Q: What does DFT (PBEsol) give for Ta5WTi4 (P4/mmm, No. 123) (at 3 GPa)?
A: The mean atomic volume is 16.5 Å^3/atom.

Task: estimate the SevenNet-l3i5 (machine-learned potential) result for La2TaNbO8 (C2, No. 5) (-0.8% biaxial strain in the (100) plane).
Answer: mean atomic volume 14.0 Å^3/atom

Task: estimate the r2SCAN meta-GGA result for ZnTaNi2 (P4/mmm).
Answer: mean atomic volume 12.8 Å^3/atom

Task: estimate the r2SCAN meta-GGA result for La2BiAs (P4/mmm, No. 123).
Answer: mean atomic volume 33.4 Å^3/atom

Task: estimate the r2SCAN meta-GGA result for PbInAlF6 (P312, No. 149).
Answer: mean atomic volume 17.6 Å^3/atom

Task: estimate the DFT (PBEsol) result for K2SnAs2 (Ibam, No. 72).
Answer: mean atomic volume 33.3 Å^3/atom

Q: What does DFT (PBEsol) give for In2Ge2O7 (P43212, No. 96)?
A: The mean atomic volume is 12.1 Å^3/atom.
Measurements on In2Ge2O7 (C2/m) find a volume of 12.54 Å³/atom (diffraction).

Task: estimate the DFT (PBEsol) result for La3YBiSb3 (Amm2).
Answer: mean atomic volume 32.7 Å^3/atom

Task: estimate the r2SCAN+SOC result for Cs2PoBr6 (Fm-3m, No. 225).
Answer: mean atomic volume 38.6 Å^3/atom
Measurements on it find a volume of 36.87 Å³/atom (diffraction).

Task: estimate the DFT (PBEsol) result for Cr2PtB2 (Immm, No. 71) (remark: not the ground state; doubtful).
Answer: mean atomic volume 9.9 Å^3/atom

Q: What does DFT-LDA give for C20H18N4 (P-1)?
A: The mean atomic volume is 8.5 Å^3/atom.
In the lab, C20H18N4 (P-1) shows a volume of 9.66 Å³/atom (110 K, diffraction).

Task: estimate the DFT (PBEsol) result for Ti2Ag5 (I4/mmm).
Answer: mean atomic volume 16.6 Å^3/atom